Calculated properties

According to PET-MAD-S 1.6 (machine-learned potential), Mg2Zn3S2Te3 (space group R3m, rhombohedral) has a K0 of 49 GPa.

According to rev-vdW-DF2, LaMnO3 (lanthanum manganese oxide) (space group Pm-3m, cubic) has a magnetic moment per atom of 0.7 Bohr magnetons per atom.

At the SCAN+rVV10 level, Cs2Sr2AsSb (space group P4mm, tetragonal) shows a directionally averaged hole effective mass (harmonic mean) of 1.112 m_0.

According to HSE06 hybrid DFT, Ag8CuSb3 (space group P3m1, trigonal) has a volume per atom of 20 Å^3/atom.

At the rMS-RPBEl level, AuZn8 (space group I4/mmm, tetragonal) shows an electronic DOS in a window of about ±0.2 eV centered on the Fermi energy of 0.313 states/eV per atom.

According to r2SCAN+D3(BJ), C4F4S3 (space group P-1, triclinic) has a lowest Γ-point phonon frequency excluding acoustic modes (imaginary reported as negative) of 36.78 cm-1, a mean high-frequency relative permittivity of 2.910 and a directionally averaged long-wavelength refractive index of 1.706.

According to r2SCAN meta-GGA, In2GaAlSb2As2 (space group Cm) (-0.8% uniaxial strain along [001]) has a longest Al–neighbour distance in the first coordination sphere of 2.730 Å and an average transverse strain of 0.202 %.

According to r2SCAN meta-GGA, Hf5MoC4N2 (space group C2/m, monoclinic) has an avg. NN distance at the Mo site (6 neighbors) of 2.275 Å.

According to r2SCAN meta-GGA, Rb2NiF5 (space group P4/mmm, tetragonal) (moments aligned ferromagnetically) has a largest on-site spin moment of 0.934 Bohr magnetons.

At the DFT-LDA level, HfZr3S8 (space group C2/m, monoclinic) shows a calculated min. direct gap of 0.867 eV.

According to DFT (PBEsol), K5PtCuO2 (space group P4/mmm, tetragonal) has a formation energy per atom of -0.6 eV/atom.

According to HSE12, MnRhCoSi (space group F-43m, cubic) ((001)-plane biaxial strain: -3%, cell clamped out of plane) has a magnetic moment per atom of 1.3 Bohr magnetons per atom.

According to r2SCAN meta-GGA, Pb3Be2S5 (space group I4/mmm, tetragonal) has a volume per atom of 23 Å^3/atom.

According to PET-OMat-S (machine-learned potential), anticotunnite dimagnesium silicide (under uniaxial strain of -0.8% in the [001] direction) has a volume per atom of 20 Å^3/atom. Experiment gives unstrained Mg2Si (Fm-3m) a volume of 21.22 Å³/atom (diffraction).

At the r2SCAN meta-GGA level, Al7GaP2As6 (space group Pmm2, orthorhombic) shows a CBM effective mass of 0.31 m_0.

At the PET-OMat-S (machine-learned potential) level, CoNiAl (space group P3m1) (remark: without LO-TO splitting) shows a highest-frequency Γ mode without LO–TO splitting of 373 cm-1.

According to evGW0@r2SCAN, PbZn4SSe4 (space group I-4m2) has a calculated VBM–CBM gap of 1.5 eV.

At the MACE-MPA-0 (machine-learned potential) level, Tl4MnSnF12 (space group R-3m, rhombohedral) (+0.5% isotropic strain within the (0001) plane) shows a strain energy of 0.088 meV per atom and a mean in-plane stress σ∥ (positive = tensile) of 0.139 GPa.

At the PET-OMat-S (machine-learned potential) level, Ga2Sn4BiAs (space group Aem2, orthorhombic) ((001)-plane biaxial strain: +3.6%, cell clamped out of plane) shows a strain energy of 20.36 meV per atom and a mean in-plane stress σ∥ (positive = tensile) of 2.529 GPa.

According to PBEsol+D3(BJ), PbCdS2 (space group R-3m) (at 1.5 GPa) has a calculated min. direct gap of 1.060 eV.

At the MACE-MPA-0 (machine-learned potential) level, FeCoAl4O8 (space group F-43m, cubic) (remark: not the ground state) shows a lowest Γ-point phonon frequency excluding acoustic modes (imaginary reported as negative) of 186.4 cm-1.

According to DFT (PBEsol), Mg2NiGaO6 (space group R3, rhombohedral) (+1% isotropic strain within the (0001) plane) has a magnetic moment per atom of 0.1 Bohr magnetons per atom.

According to DFT (PBEsol), Sc2MnNi3 (space group Cmmm, orthorhombic) (uniaxial [001] strain of +1.6%, laterally clamped) has a magnetic moment per atom of 0.7 Bohr magnetons per atom.

According to HSE06 hybrid DFT, Na4HF3 (space group Pm-3m, cubic) has a calculated min. direct gap of 6.860 eV.

At the HSE06+BSE level, Ca2SnO4 (dicalcium stannate) (space group Pbam, orthorhombic) (-1.5% isotropic strain within the (001) plane) shows a 589 nm refractive index with excitonic contributions included of 2.034.

According to MACE-MPA-0 (machine-learned potential), LaAuPb (space group P63mc, hexagonal) (strained +1.5% in shear between [1-100] and [0001]) has a strain energy of 0.698 meV per atom and a tangential stress of 0.539 GPa.

At the SOGGA level, HgCd3S3Te (space group R3m) shows an elastic tensor component C44 of 12.18 GPa, a Poisson's ratio (Voigt–Reuss–Hill average) of 0.380, a polycrystalline longitudinal sound velocity of 3.569 km/s, a speed of sound (shear waves, polycrystal) of 1.572 km/s and a Debye characteristic temperature from elastic data of 176.6 K.

According to r2SCAN meta-GGA, Mn5Co (space group P-62m, hexagonal) (strained +4.5% in shear between [0001] and [11-20]) has an electronic DOS in a window of about ±0.2 eV centered on the Fermi energy of 1.245 states/eV per atom, a strain energy of 9.453 meV per atom and a tangential stress of 6.291 GPa.

According to DFT (PBEsol), Cr3Te2Se2 (space group C2/m) has a formation energy per atom of -0.2 eV/atom.

At the MACE-MPA-0 (machine-learned potential) level, Ti8MoWCo6 (space group I4/mmm, tetragonal) shows an elastic tensor component C44 of 48.46 GPa, a Poisson's ratio (Voigt–Reuss–Hill average) of 0.366, a polycrystalline longitudinal sound velocity of 5.552 km/s, a speed of sound (shear waves, polycrystal) of 2.554 km/s and a Debye characteristic temperature from elastic data of 356.4 K.

At the HSE06 hybrid DFT level, TiTaNiSi5 (space group P4/mmm, tetragonal) shows a formation energy per atom of -0.1 eV/atom.

At the MS1 level, Pt2Si3 (space group P63/mmc, hexagonal) (+2% isotropic strain within the (10-10) plane) shows an electronic DOS in a window of about ±0.2 eV centered on the Fermi energy of 0.283 states/eV per atom, a strain energy of 10.39 meV per atom and a mean in-plane stress σ∥ (positive = tensile) of 5.258 GPa.